DFT results

| formula | space group | case | functional | cell volume per atom [A^3/atom] | measured |
|---|---|---|---|---|---|
| Cd₅Hg₃S₇Te | Cm, #8 | - | HSE06 | 26.8 | - |
| FeSi2 | I4/mmm | - | r2SCAN+rVV10 | 11.9 | FeSi2 (P4/mmm): volume 12.47 Å³/atom (diffraction) |
| SSeV | Pm, #6 | spin-unpolarized | rev-vdW-DF2 | 18.0 | - |
| silver tetracyanoborate | P4̄3m, #215 | (001) plane strained biaxially by +0.8% | PBEsol | 18.4 | - |
| W2Co3Ag3 | Amm2 | - | PET-OMat-S (machine-learned potential) | 14.8 | - |
| CdGaBiSe | R3m | - | PET-OMat-S (machine-learned potential) | 32.0 | - |
| Al₄Cu₂Ni | Cmmm, #65 | - | LDA | 13.3 | - |
| dicobalt carbide | Pbcn, #60 | - | r2SCAN | 8.9 | Co2C (Pnnm): volume 9.38 Å³/atom (diffraction) |